Relaxed structures from a DFT study of interstitial Ag in La2O3 (Ia-3)

They can include metastable forms and reference structures, such as a clean host or a free molecule. Learned potentials proposed many of the starting structures, and made any amorphous part.

A periodic cell (AgLa32O48, charge +2, net moment 1 μB), relaxed in HSE06:
81
Lattice="0 0 -11.3787 0 11.3787 0 11.3787 0 0" pbc="T T T"
La 2.855 3.187 -11.377
La 5.695 11.373 -11.375
O 9.805 9.995 -10.251
O 4.114 1.472 -10.223
O 7.259 4.251 -10.227
O 1.58 7.155 -10.212
O 10.207 1.637 -9.928
O 1.168 4.107 -9.906
O 4.504 9.776 -9.921
O 7.151 1.193 -9.797
O 4.24 4.563 -9.802
O 7.027 7.44 -9.827
O 1.497 10.267 -9.837
O 9.852 7.048 -9.619
La 5.664 2.844 -8.879
La 0.177 8.578 -8.873
La 8.882 0.149 -8.595
La 3.179 0.021 -8.547
La 8.186 5.538 -8.471
La 2.51 5.665 -8.52
Ag 8.533 8.533 -8.534
La 0.025 2.842 -8.188
La 5.512 8.488 -8.194
O 7.215 10.017 -7.448
O 1.449 1.124 -7.264
O 9.916 4.494 -7.27
O 4.52 1.58 -7.161
O 4.192 6.799 -7.23
O 10.04 9.626 -7.24
O 6.86 4.05 -7.139
O 1.185 7.289 -7.146
O 4.109 9.91 -6.855
O 9.808 1.436 -6.84
O 1.574 4.216 -6.844
O 7.261 7.071 -6.816
La 5.662 0.022 -5.689
La 2.834 2.501 -5.689
La 8.543 3.148 -5.652
La 5.678 5.651 -5.662
La 11.371 5.693 -5.691
La 2.836 8.186 -5.651
La 0.004 11.374 -5.665
La 8.485 8.791 -5.531
O 7.252 1.448 -4.544
O 4.087 4.195 -4.495
O 9.792 7.135 -4.482
O 1.561 9.906 -4.532
O 1.124 1.541 -4.252
O 4.235 1.119 -4.154
O 10.223 4.11 -4.219
O 4.531 7.248 -4.213
O 6.811 9.817 -4.246
O 7.152 4.492 -4.08
O 1.464 6.844 -4.106
O 9.9 10.184 -4.118
La 5.675 2.833 -3.173
La 0.02 8.523 -3.166
La 8.198 0.029 -2.852
La 2.509 11.377 -2.851
La 3.18 5.69 -2.836
La 8.869 5.658 -2.836
La 0.013 2.855 -2.515
La 5.669 8.542 -2.523
O 9.915 1.195 -1.608
O 7.167 6.881 -1.57
O 4.225 10.221 -1.582
O 6.844 1.577 -1.469
O 1.454 4.568 -1.534
O 1.157 9.817 -1.476
O 4.565 4.146 -1.436
O 10.255 7.248 -1.443
O 1.601 1.493 -1.193
O 4.129 7.16 -1.155
O 7.274 9.931 -1.206
O 9.815 4.239 -1.144
La 8.583 8.274 -0.157
La 0.011 0.036 -0.026
La 8.523 2.539 -0.036
La 0.026 5.666 0.001
La 5.685 5.691 -0.023
La 2.852 8.88 -0.037

A periodic cell (AgLa32O48, charge +1), relaxed in HSE06:
81
Lattice="0 0 -11.3787 0 11.3787 0 11.3787 0 0" pbc="T T T"
O 4.119 1.458 -10.231
O 7.261 4.203 -10.235
O 1.559 7.128 -10.231
O 9.741 9.875 -10.235
O 10.268 1.493 -9.888
O 1.128 4.112 -9.917
O 6.815 7.246 -9.925
O 4.542 9.808 -9.918
O 1.474 10.141 -9.861
O 7.136 1.168 -9.818
O 4.202 4.514 -9.809
O 9.882 6.795 -9.82
La 5.68 2.862 -8.884
La 11.334 8.396 -8.905
La 2.511 5.681 -8.542
La 8.154 5.683 -8.543
Ag 0.293 11.368 -8.538
La 3.313 11.375 -8.543
La 8.745 11.371 -8.541
La 11.334 2.966 -8.182
La 5.681 8.505 -8.202
O 9.881 4.567 -7.266
O 4.203 6.852 -7.277
O 7.136 10.199 -7.263
O 1.472 1.225 -7.222
O 4.546 1.557 -7.166
O 6.817 4.116 -7.161
O 1.129 7.254 -7.169
O 10.269 9.871 -7.196
O 1.559 4.235 -6.855
O 4.117 9.908 -6.857
O 9.74 1.49 -6.849
O 7.259 7.162 -6.85
La 2.849 2.518 -5.689
La 8.493 3.186 -5.688
La 5.664 5.697 -5.686
La 11.361 5.694 -5.673
La 2.81 8.212 -5.704
La 8.528 8.864 -5.699
La 5.68 11.366 -5.666
La 11.305 0.059 -5.547
O 7.249 1.458 -4.528
O 4.089 4.226 -4.535
O 9.773 7.155 -4.539
O 1.544 9.939 -4.535
O 1.166 1.606 -4.208
O 10.197 4.101 -4.231
O 4.49 7.278 -4.24
O 6.855 9.769 -4.242
O 4.218 1.16 -4.11
O 7.122 4.533 -4.106
O 1.444 6.852 -4.116
O 9.889 10.214 -4.09
La 5.671 2.851 -3.178
La 11.364 8.507 -3.187
La 3.157 5.683 -2.852
La 8.841 5.681 -2.852
La 2.52 11.371 -2.853
La 8.155 11.373 -2.852
La 11.363 2.856 -2.518
La 5.669 8.513 -2.529
O 9.89 1.149 -1.615
O 1.444 4.512 -1.592
O 7.122 6.834 -1.599
O 4.218 10.206 -1.592
O 6.852 1.596 -1.463
O 4.489 4.086 -1.468
O 10.193 7.265 -1.475
O 1.164 9.759 -1.498
O 1.546 1.427 -1.171
O 9.773 4.207 -1.165
O 4.089 7.138 -1.17
O 7.249 9.906 -1.179
La 11.307 11.307 -0.157
La 8.525 2.498 -0.007
La 2.81 3.153 0.001
La 5.664 5.664 -0.021
La 11.361 5.672 -0.036
La 8.492 8.181 -0.015
La 2.845 8.846 -0.019
La 5.682 11.377 -0.037

A periodic cell (AgLa32O48, net moment 1 μB), relaxed in HSE06 with forces of up to 0.11 eV/Å left:
81
Lattice="0 0 -11.3787 0 11.3787 0 11.3787 0 0" pbc="T T T"
La 5.712 11.356 -11.354
O 9.871 9.933 -10.309
O 4.116 1.449 -10.217
O 7.264 4.191 -10.227
O 1.61 7.155 -10.217
O 10.219 1.611 -9.912
O 1.173 4.101 -9.92
O 9.934 6.758 -9.87
O 6.758 7.193 -9.934
O 4.524 9.792 -9.896
O 7.172 1.165 -9.792
O 4.224 4.506 -9.797
O 1.496 10.228 -9.803
La 5.677 2.823 -8.871
La 0.088 8.544 -8.895
La 3.168 0.014 -8.528
La 8.896 0.086 -8.524
La 8.171 5.598 -8.542
La 2.521 5.674 -8.538
Ag 8.536 8.53 -8.534
La 0.01 2.863 -8.197
La 5.601 8.523 -8.171
O 1.464 1.181 -7.27
O 9.897 4.522 -7.275
O 4.194 6.838 -7.263
O 6.848 4.076 -7.156
O 1.164 7.274 -7.171
O 7.133 10.309 -7.195
O 4.515 1.586 -7.147
O 10.308 9.871 -7.132
O 1.571 4.238 -6.85
O 9.803 1.495 -6.839
O 7.197 7.133 -6.758
O 4.078 9.911 -6.849
La 0.006 0.016 -5.681
La 5.68 0.006 -5.672
La 2.842 2.526 -5.681
La 8.527 3.168 -5.673
La 5.673 5.679 -5.682
La 11.354 5.711 -5.711
La 2.824 8.196 -5.679
La 8.522 8.894 -5.599
O 7.27 1.463 -4.507
O 4.093 4.221 -4.511
O 9.794 7.171 -4.523
O 1.587 9.92 -4.516
O 1.178 1.593 -4.221
O 10.218 4.115 -4.238
O 4.507 7.269 -4.226
O 6.839 9.805 -4.192
O 4.22 1.177 -4.093
O 7.147 4.515 -4.101
O 1.45 6.849 -4.117
O 9.912 10.219 -4.078
La 5.68 2.842 -3.164
La 0.015 8.539 -3.167
La 8.87 5.679 -2.866
La 2.525 0.007 -2.841
La 8.197 0.009 -2.823
La 3.164 5.68 -2.845
La 0.01 2.846 -2.526
La 5.674 8.525 -2.521
O 9.922 1.172 -1.587
O 1.467 4.511 -1.595
O 7.156 6.847 -1.609
O 4.24 10.216 -1.571
O 6.849 1.571 -1.45
O 4.51 4.093 -1.468
O 10.227 7.262 -1.495
O 1.18 9.797 -1.463
O 1.594 1.466 -1.176
O 9.799 4.224 -1.181
O 4.101 7.147 -1.171
O 7.273 9.896 -1.165
La 8.543 8.172 -0.088
La 0.016 0.007 -0.005
La 8.539 2.519 -0.017
La 2.847 3.163 -0.009
La 0.009 5.682 -0.016
La 5.681 5.67 -0.008
La 2.863 8.87 -0.01

A periodic cell (AgLa32O48, charge -1), relaxed in HSE06:
81
Lattice="0 0 -11.3787 0 11.3787 0 11.3787 0 0" pbc="T T T"
La 2.878 8.866 -11.377
La 5.724 11.346 -11.343
O 9.958 9.91 -10.454
O 4.117 1.435 -10.212
O 7.267 4.17 -10.228
O 1.61 7.156 -10.233
O 9.912 6.613 -9.956
O 10.234 1.611 -9.911
O 1.179 4.089 -9.93
O 6.612 7.105 -9.909
O 4.54 9.797 -9.883
O 7.187 1.15 -9.796
O 4.217 4.475 -9.789
O 1.516 10.229 -9.799
La 5.688 2.807 -8.867
La 0.058 8.546 -8.913
La 2.516 5.683 -8.556
La 3.175 0.007 -8.511
La 8.913 0.052 -8.523
La 8.153 5.628 -8.545
Ag 8.536 8.528 -8.535
La 11.377 2.878 -8.2
La 5.634 8.524 -8.154
O 1.47 1.212 -7.277
O 9.882 4.536 -7.269
O 4.174 6.839 -7.266
O 6.832 4.075 -7.156
O 1.149 7.269 -7.184
O 10.454 9.959 -7.156
O 4.512 1.598 -7.137
O 7.155 10.454 -7.109
O 1.571 4.253 -6.855
O 9.799 1.515 -6.84
O 4.077 9.911 -6.833
O 7.108 7.157 -6.612
La 0.013 0.042 -5.675
La 2.843 2.538 -5.682
La 8.51 3.173 -5.68
La 5.646 5.674 -5.675
La 11.344 5.721 -5.723
La 2.809 8.2 -5.69
La 5.673 0.013 -5.646
La 8.519 8.913 -5.631
O 7.278 1.469 -4.476
O 4.068 4.218 -4.489
O 9.799 7.186 -4.54
O 1.598 9.93 -4.512
O 10.212 4.115 -4.252
O 1.201 1.617 -4.217
O 4.477 7.278 -4.219
O 6.838 9.802 -4.172
O 4.216 1.199 -4.068
O 7.136 4.511 -4.089
O 1.435 6.853 -4.119
O 9.912 10.234 -4.078
La 0.008 8.555 -3.173
La 5.679 2.841 -3.15
La 8.866 5.691 -2.881
La 2.54 0.005 -2.84
La 3.15 5.683 -2.845
La 8.201 11.375 -2.808
La 0.008 2.846 -2.539
La 5.681 8.51 -2.516
O 9.932 1.175 -1.599
O 1.472 4.487 -1.62
O 7.157 6.833 -1.609
O 4.254 10.212 -1.568
O 4.488 4.069 -1.472
O 10.226 7.267 -1.514
O 1.21 9.789 -1.469
O 6.855 1.57 -1.438
O 1.619 1.469 -1.199
O 9.79 4.218 -1.212
O 4.09 7.138 -1.175
O 7.269 9.88 -1.148
La 8.545 8.155 -0.056
La 0.042 0.013 -0.011
La 8.555 2.512 -0.01
La 2.848 3.148 -0.008
La 5.674 5.644 -0.014
La 0.015 5.674 -0.042

A periodic cell (AgLa32O48, charge -2, net moment 1 μB), relaxed in HSE06:
81
Lattice="0 0 -11.3787 0 11.3787 0 11.3787 0 0" pbc="T T T"
La 2.868 8.867 -11.372
La 5.77 11.296 -11.297
O 10.007 9.874 -10.492
O 4.131 1.426 -10.208
O 7.266 4.169 -10.244
O 1.61 7.144 -10.235
O 9.874 6.575 -10.008
O 10.235 1.609 -9.923
O 1.179 4.076 -9.935
O 6.573 7.057 -9.87
O 4.498 9.788 -9.876
O 7.191 1.19 -9.789
O 4.211 4.465 -9.794
O 1.518 10.245 -9.802
La 5.695 2.82 -8.868
La 0.041 8.527 -8.893
La 2.52 5.677 -8.554
La 3.168 0.011 -8.513
La 8.894 0.039 -8.539
La 8.173 5.646 -8.528
Ag 8.535 8.531 -8.532
La 11.371 2.867 -8.199
La 5.648 8.538 -8.173
O 1.477 1.222 -7.274
O 9.876 4.496 -7.278
O 4.17 6.821 -7.265
O 1.191 7.278 -7.191
O 10.495 10.009 -7.196
O 4.509 1.61 -7.133
O 6.832 4.078 -7.143
O 7.193 10.491 -7.059
O 1.557 4.261 -6.859
O 9.801 1.517 -6.823
O 4.078 9.923 -6.832
O 7.059 7.192 -6.573
La 11.297 5.77 -5.771
La 0.009 0.046 -5.679
La 2.836 2.549 -5.682
La 8.514 3.167 -5.678
La 5.641 5.678 -5.679
La 2.821 8.198 -5.694
La 5.678 0.009 -5.641
La 8.537 8.892 -5.647
O 7.273 1.476 -4.467
O 4.063 4.216 -4.482
O 9.789 7.191 -4.497
O 1.611 9.933 -4.51
O 10.209 4.13 -4.261
O 1.206 1.623 -4.217
O 4.467 7.273 -4.21
O 6.822 9.8 -4.17
O 4.216 1.206 -4.064
O 7.133 4.509 -4.077
O 1.427 6.857 -4.131
O 9.923 10.234 -4.079
La 0.011 8.553 -3.169
La 5.682 2.836 -3.139
La 3.139 5.681 -2.852
La 8.868 5.695 -2.867
La 2.549 0.006 -2.837
La 8.199 11.371 -2.821
La 0.007 2.851 -2.55
La 5.677 8.512 -2.518
O 9.934 1.178 -1.612
O 1.472 4.481 -1.625
O 7.144 6.832 -1.608
O 4.26 10.209 -1.557
O 4.482 4.064 -1.471
O 10.245 7.266 -1.518
O 1.221 9.793 -1.477
O 6.859 1.557 -1.427
O 1.625 1.471 -1.206
O 9.795 4.211 -1.222
O 4.077 7.133 -1.179
O 7.279 9.875 -1.191
La 0.047 0.01 -0.009
La 8.554 2.519 -0.011
La 2.852 3.138 -0.007
La 5.68 5.641 -0.009
La 0.01 5.679 -0.047
La 8.529 8.174 -0.04

A periodic cell (AgLa32O48, charge -3), relaxed in HSE06:
81
Lattice="0 0 -11.3787 0 11.3787 0 11.3787 0 0" pbc="T T T"
La 2.858 8.866 -11.372
La 5.799 11.267 -11.268
O 10.041 9.842 -10.53
O 7.262 4.165 -10.262
O 4.138 1.425 -10.192
O 1.609 7.136 -10.233
O 9.832 6.534 -10.048
O 10.233 1.606 -9.931
O 1.18 4.066 -9.939
O 4.468 9.78 -9.873
O 7.194 1.219 -9.782
O 4.207 4.457 -9.799
O 6.522 7.014 -9.827
O 1.523 10.265 -9.812
La 5.697 2.828 -8.867
La 0.03 8.516 -8.872
La 8.877 0.019 -8.555
La 2.527 5.672 -8.551
La 3.163 0.014 -8.514
La 8.189 5.662 -8.513
Ag 8.541 8.525 -8.525
La 11.369 2.859 -8.2
La 5.664 8.551 -8.197
O 1.481 1.231 -7.268
O 9.872 4.466 -7.285
O 4.167 6.801 -7.256
O 1.222 7.287 -7.195
O 10.547 10.054 -7.244
O 4.509 1.621 -7.129
O 6.835 4.08 -7.136
O 7.234 10.531 -7.019
O 1.549 4.262 -6.875
O 9.805 1.521 -6.805
O 4.081 9.929 -6.834
O 7.023 7.227 -6.536
La 11.267 5.8 -5.801
La 0.005 0.052 -5.677
La 2.835 2.56 -5.685
La 8.515 3.163 -5.673
La 5.637 5.675 -5.68
La 2.831 8.199 -5.695
La 8.548 8.872 -5.658
La 5.677 0.007 -5.639
O 7.268 1.48 -4.46
O 4.057 4.216 -4.473
O 9.778 7.193 -4.465
O 1.62 9.938 -4.509
O 10.192 4.138 -4.261
O 1.214 1.632 -4.219
O 4.463 7.268 -4.205
O 6.802 9.805 -4.167
O 4.216 1.214 -4.059
O 7.128 4.508 -4.064
O 1.427 6.872 -4.137
O 9.927 10.232 -4.084
La 0.015 8.552 -3.166
La 5.683 2.833 -3.13
La 3.129 5.683 -2.854
La 8.867 5.696 -2.856
La 2.558 0.005 -2.836
La 8.199 11.37 -2.829
La 0.005 2.856 -2.56
La 5.673 8.514 -2.521
O 9.939 1.18 -1.625
O 1.472 4.474 -1.629
O 7.139 6.835 -1.603
O 4.26 10.195 -1.552
O 4.474 4.056 -1.47
O 10.265 7.262 -1.52
O 1.226 9.798 -1.482
O 6.873 1.551 -1.427
O 1.63 1.471 -1.215
O 9.799 4.206 -1.227
O 4.068 7.128 -1.179
O 7.288 9.872 -1.22
La 0.05 0.012 -0.009
La 8.553 2.522 -0.014
La 2.854 3.128 -0.004
La 5.683 5.635 -0.012
La 0.01 5.682 -0.049
La 8.518 8.194 -0.024

A periodic cell (AgLa32O48, charge +3, net moment 2 μB), relaxed in HSE06:
81
Lattice="0 0 -11.3787 0 11.3787 0 11.3787 0 0" pbc="T T T"
O 7.247 4.233 -10.274
O 4.117 1.47 -10.235
O 1.592 7.149 -10.206
O 9.628 9.861 -10.043
O 10.204 1.583 -9.924
O 1.179 4.1 -9.92
O 7.044 7.445 -9.872
O 4.486 9.781 -9.944
O 7.14 1.206 -9.794
O 4.235 4.554 -9.831
O 1.459 10.262 -9.839
O 9.87 7.034 -9.627
La 5.653 2.851 -8.888
La 0.206 8.547 -8.84
La 3.175 0.03 -8.559
La 8.243 5.487 -8.56
La 8.838 0.195 -8.527
La 2.528 5.652 -8.528
Ag 8.541 8.53 -8.543
La 0.051 2.831 -8.198
La 5.497 8.513 -8.246
O 7.212 10.027 -7.46
O 1.468 1.128 -7.255
O 9.942 4.476 -7.293
O 4.524 1.582 -7.166
O 6.878 4.099 -7.162
O 4.243 6.799 -7.248
O 10.038 9.616 -7.214
O 1.217 7.28 -7.142
O 7.454 7.199 -7.044
O 1.586 4.212 -6.852
O 4.111 9.912 -6.88
O 9.836 1.448 -6.812
La 0.036 0.012 -5.651
La 5.649 0.024 -5.683
La 2.845 2.504 -5.699
La 8.557 3.164 -5.666
La 5.682 5.638 -5.672
La 0.004 5.688 -5.7
La 2.861 8.186 -5.655
La 8.524 8.828 -5.5
O 7.253 1.458 -4.569
O 4.147 4.227 -4.56
O 9.791 7.13 -4.488
O 1.592 9.907 -4.527
O 1.144 1.546 -4.24
O 10.231 4.106 -4.225
O 4.565 7.242 -4.236
O 6.81 9.824 -4.247
O 4.239 1.136 -4.149
O 7.166 4.515 -4.113
O 1.482 6.838 -4.12
O 9.923 10.192 -4.113
La 5.7 2.836 -3.191
La 0.042 8.514 -3.178
La 8.195 0.039 -2.865
La 3.187 5.687 -2.858
La 2.515 11.373 -2.851
La 8.887 5.643 -2.842
La 0.003 2.846 -2.517
La 5.661 8.548 -2.529
O 9.916 1.167 -1.595
O 1.464 4.546 -1.559
O 7.159 6.869 -1.595
O 4.221 10.223 -1.588
O 6.85 1.576 -1.483
O 4.559 4.136 -1.468
O 10.272 7.237 -1.46
O 1.138 9.819 -1.471
O 4.111 7.153 -1.181
O 7.292 9.931 -1.22
O 1.556 1.454 -1.148
O 9.829 4.224 -1.139
La 8.557 8.233 -0.207
La 5.668 5.671 -0.056
La 2.843 8.874 -0.053
La 0.021 0.045 -0.036
La 8.526 2.517 -0.042
La 2.857 3.177 -0.008
La 0.055 5.657 -0.025
La 5.699 11.372 -0.007

A periodic cell (AgLa32O48, charge +3), relaxed in DD-RSH-CAM:
81
Lattice="0 0 -11.3787 0 11.3787 0 11.3787 0 0" pbc="T T T"
La 2.857 3.168 -11.368
La 5.703 11.367 -11.375
O 9.836 10.04 -10.303
O 4.13 1.468 -10.219
O 7.258 4.277 -10.214
O 1.552 7.15 -10.211
O 10.204 1.654 -9.943
O 1.173 4.097 -9.917
O 4.493 9.763 -9.923
O 7.16 1.201 -9.797
O 4.241 4.56 -9.81
O 1.518 10.287 -9.846
O 7.169 7.621 -9.7
O 9.755 7.214 -9.437
La 5.665 2.846 -8.878
La 0.235 8.595 -8.876
La 8.902 0.169 -8.652
La 3.191 0.033 -8.546
La 2.498 5.654 -8.521
Ag 8.534 8.533 -8.533
La 8.165 5.518 -8.415
La 0.024 2.841 -8.188
La 5.454 8.47 -8.19
O 7.312 9.851 -7.629
O 9.899 9.445 -7.366
O 1.447 1.126 -7.257
O 9.907 4.486 -7.27
O 4.17 6.778 -7.221
O 4.516 1.59 -7.15
O 6.863 4.033 -7.123
O 1.195 7.302 -7.144
O 9.808 1.409 -6.853
O 4.136 9.916 -6.856
O 1.559 4.219 -6.848
O 7.232 7.025 -6.764
La 2.83 2.519 -5.698
La 11.363 5.698 -5.692
La 0.027 0.047 -5.62
La 5.611 0.051 -5.634
La 8.54 3.139 -5.639
La 5.659 5.636 -5.648
La 2.834 8.178 -5.638
La 8.454 8.744 -5.504
O 7.237 1.448 -4.537
O 4.071 4.183 -4.471
O 9.782 7.132 -4.462
O 1.56 9.916 -4.535
O 1.123 1.543 -4.259
O 6.797 9.813 -4.261
O 4.231 1.122 -4.155
O 10.22 4.113 -4.223
O 4.521 7.239 -4.2
O 9.895 10.172 -4.155
O 7.151 4.48 -4.06
O 1.458 6.851 -4.111
La 5.681 2.835 -3.166
La 0.023 8.532 -3.179
La 8.198 0.035 -2.863
La 3.175 5.696 -2.848
La 8.869 5.652 -2.826
La 2.513 11.37 -2.84
La 0.008 2.852 -2.522
La 5.665 8.534 -2.508
O 9.916 1.206 -1.628
O 4.231 10.215 -1.578
O 6.848 1.574 -1.464
O 1.458 4.565 -1.534
O 7.171 6.893 -1.532
O 1.167 9.827 -1.488
O 4.565 4.144 -1.429
O 10.27 7.252 -1.427
O 1.617 1.504 -1.218
O 9.83 4.24 -1.151
O 4.128 7.149 -1.153
O 7.286 9.934 -1.226
La 8.613 8.321 -0.184
La 0.078 5.636 -0.054
La 5.661 5.64 -0.068
La 2.855 8.887 -0.05
La 0.03 0.052 -0.04
La 8.528 2.548 -0.049

A periodic cell (AgLa32O48, charge +2, net moment 1 μB), relaxed in DD-RSH-CAM:
81
Lattice="0 0 -11.3787 0 11.3787 0 11.3787 0 0" pbc="T T T"
La 2.855 3.184 -11.376
La 5.696 11.368 -11.376
O 9.811 9.999 -10.257
O 4.121 1.471 -10.219
O 7.252 4.254 -10.225
O 1.575 7.15 -10.217
O 10.208 1.63 -9.929
O 1.171 4.106 -9.909
O 4.498 9.78 -9.919
O 7.151 1.194 -9.799
O 4.236 4.555 -9.807
O 7.044 7.459 -9.806
O 1.499 10.265 -9.838
O 9.838 7.073 -9.602
La 5.666 2.845 -8.881
La 0.175 8.573 -8.876
La 8.886 0.144 -8.6
La 3.183 0.021 -8.547
La 8.181 5.543 -8.467
La 2.505 5.666 -8.52
Ag 8.534 8.533 -8.533
La 0.022 2.843 -8.185
La 5.513 8.492 -8.19
O 7.229 9.993 -7.465
O 1.452 1.132 -7.26
O 9.916 4.493 -7.268
O 10.023 9.607 -7.261
O 4.517 1.581 -7.158
O 4.189 6.801 -7.23
O 6.859 4.057 -7.137
O 1.191 7.286 -7.147
O 4.113 9.916 -6.85
O 9.815 1.433 -6.842
O 1.568 4.216 -6.847
O 7.257 7.066 -6.81
La 0.013 0.009 -5.654
La 5.651 0.028 -5.673
La 2.833 2.502 -5.691
La 8.542 3.154 -5.658
La 5.673 5.654 -5.66
La 11.372 5.697 -5.691
La 2.836 8.177 -5.651
La 8.486 8.798 -5.536
O 7.25 1.453 -4.542
O 4.09 4.192 -4.487
O 9.789 7.134 -4.478
O 1.562 9.906 -4.53
O 1.129 1.542 -4.25
O 4.232 1.125 -4.154
O 10.219 4.111 -4.224
O 4.527 7.248 -4.206
O 6.813 9.82 -4.245
O 7.154 4.489 -4.083
O 1.463 6.849 -4.107
O 9.902 10.191 -4.125
La 5.682 2.833 -3.175
La 0.016 8.526 -3.177
La 8.191 0.033 -2.853
La 3.183 5.691 -2.841
La 8.876 5.654 -2.834
La 2.505 11.374 -2.849
La 0.007 2.855 -2.513
La 5.671 8.541 -2.51
O 9.913 1.198 -1.606
O 7.165 6.876 -1.564
O 4.225 10.217 -1.581
O 6.848 1.576 -1.464
O 1.456 4.562 -1.534
O 1.162 9.818 -1.481
O 4.558 4.146 -1.438
O 10.255 7.246 -1.443
O 1.599 1.495 -1.201
O 4.127 7.159 -1.158
O 7.279 9.931 -1.21
O 9.818 4.234 -1.145
La 8.581 8.268 -0.152
La 0.015 0.033 -0.029
La 8.525 2.533 -0.03
La 0.037 5.659 -0.014
La 5.676 5.678 -0.033
La 2.853 8.889 -0.037

A periodic cell (AgLa32O48, charge +1), relaxed in DD-RSH-CAM:
81
Lattice="0 0 -11.3787 0 11.3787 0 11.3787 0 0" pbc="T T T"
O 4.118 1.456 -10.227
O 7.26 4.203 -10.231
O 1.557 7.128 -10.227
O 9.746 9.877 -10.23
O 10.266 1.491 -9.887
O 1.132 4.114 -9.917
O 6.819 7.245 -9.923
O 4.538 9.81 -9.917
O 1.47 10.139 -9.863
O 7.135 1.172 -9.82
O 4.201 4.513 -9.813
O 9.882 6.796 -9.822
La 5.676 2.862 -8.89
La 11.332 8.395 -8.909
La 2.507 5.68 -8.54
La 8.15 5.685 -8.54
Ag 0.289 11.368 -8.539
La 3.315 11.371 -8.542
La 8.747 11.371 -8.542
La 11.337 2.966 -8.178
La 5.681 8.505 -8.197
O 9.883 4.562 -7.265
O 4.204 6.854 -7.275
O 7.135 10.198 -7.26
O 1.47 1.225 -7.221
O 4.539 1.553 -7.169
O 6.82 4.116 -7.164
O 1.131 7.252 -7.169
O 10.268 9.876 -7.197
O 9.744 1.488 -6.854
O 1.555 4.235 -6.855
O 7.256 7.163 -6.851
O 4.119 9.906 -6.858
La 2.849 2.514 -5.688
La 8.492 3.19 -5.69
La 5.665 5.694 -5.687
La 11.358 5.696 -5.671
La 2.811 8.205 -5.703
La 8.528 8.869 -5.701
La 5.679 11.367 -5.667
La 11.305 0.057 -5.545
O 7.249 1.456 -4.526
O 4.091 4.226 -4.531
O 9.774 7.157 -4.535
O 1.544 9.938 -4.532
O 1.167 1.603 -4.208
O 10.193 4.101 -4.232
O 4.49 7.275 -4.24
O 6.858 9.773 -4.243
O 4.216 1.162 -4.113
O 7.123 4.529 -4.108
O 1.444 6.855 -4.118
O 9.888 10.212 -4.092
La 5.671 2.85 -3.185
La 11.365 8.507 -3.191
La 3.161 5.684 -2.853
La 8.847 5.68 -2.854
La 2.515 11.372 -2.852
La 8.151 11.372 -2.85
La 11.365 2.859 -2.514
La 5.671 8.514 -2.525
O 9.89 1.153 -1.615
O 1.445 4.51 -1.589
O 7.125 6.838 -1.597
O 4.218 10.204 -1.59
O 6.854 1.593 -1.464
O 4.488 4.09 -1.47
O 10.19 7.263 -1.475
O 1.166 9.762 -1.497
O 1.543 1.428 -1.173
O 9.775 4.207 -1.168
O 4.093 7.139 -1.173
O 7.247 9.906 -1.18
La 11.305 11.31 -0.159
La 8.525 2.492 -0.008
La 2.813 3.159 -0.002
La 5.666 5.665 -0.021
La 11.361 5.672 -0.037
La 8.494 8.178 -0.012
La 2.846 8.85 -0.02
La 5.682 11.377 -0.037

A periodic cell (AgLa32O48, net moment 1 μB), relaxed in DD-RSH-CAM with forces of up to 0.12 eV/Å left:
81
Lattice="0 0 -11.3787 0 11.3787 0 11.3787 0 0" pbc="T T T"
La 5.713 11.355 -11.353
O 9.874 9.929 -10.301
O 4.119 1.449 -10.213
O 7.262 4.19 -10.224
O 1.605 7.155 -10.215
O 10.216 1.607 -9.912
O 1.175 4.104 -9.92
O 9.93 6.766 -9.873
O 6.767 7.19 -9.93
O 4.52 9.794 -9.896
O 7.172 1.17 -9.794
O 4.223 4.503 -9.8
O 1.496 10.225 -9.805
La 5.677 2.824 -8.875
La 0.093 8.543 -8.898
La 3.172 0.014 -8.528
La 8.899 0.091 -8.524
La 8.168 5.593 -8.542
La 2.517 5.674 -8.538
Ag 8.536 8.53 -8.534
La 0.01 2.862 -8.193
La 5.596 8.524 -8.168
O 1.464 1.184 -7.267
O 9.896 4.518 -7.273
O 4.193 6.841 -7.261
O 6.85 4.079 -7.156
O 1.168 7.272 -7.171
O 7.137 10.301 -7.192
O 4.513 1.582 -7.146
O 10.3 9.874 -7.136
O 1.567 4.238 -6.854
O 4.082 9.911 -6.851
O 9.805 1.496 -6.842
O 7.194 7.136 -6.766
La 0.006 0.014 -5.686
La 5.684 0.005 -5.674
La 2.843 2.522 -5.679
La 8.527 3.172 -5.673
La 5.675 5.684 -5.683
La 11.353 5.712 -5.712
La 2.824 8.192 -5.679
La 8.522 8.897 -5.594
O 7.267 1.463 -4.504
O 4.096 4.223 -4.51
O 9.796 7.171 -4.519
O 1.583 9.92 -4.514
O 1.18 1.589 -4.223
O 10.214 4.118 -4.238
O 4.504 7.266 -4.226
O 6.842 9.808 -4.191
O 4.221 1.178 -4.097
O 7.147 4.513 -4.104
O 1.45 6.852 -4.121
O 9.912 10.216 -4.082
La 5.678 2.843 -3.168
La 0.015 8.539 -3.171
La 8.874 5.679 -2.865
La 2.521 0.008 -2.841
La 8.194 0.01 -2.823
La 3.168 5.679 -2.845
La 0.011 2.845 -2.522
La 5.674 8.525 -2.517
O 9.923 1.173 -1.584
O 1.466 4.509 -1.591
O 7.156 6.849 -1.605
O 4.24 10.213 -1.567
O 6.852 1.568 -1.451
O 4.509 4.097 -1.467
O 10.224 7.26 -1.495
O 1.183 9.8 -1.463
O 1.59 1.465 -1.177
O 9.802 4.224 -1.184
O 4.105 7.147 -1.173
O 7.271 9.895 -1.169
La 8.543 8.169 -0.093
La 0.014 0.002 -0.004
La 8.539 2.515 -0.017
La 2.846 3.167 -0.011
La 0.005 5.682 -0.014
La 5.682 5.672 -0.004
La 2.863 8.874 -0.01
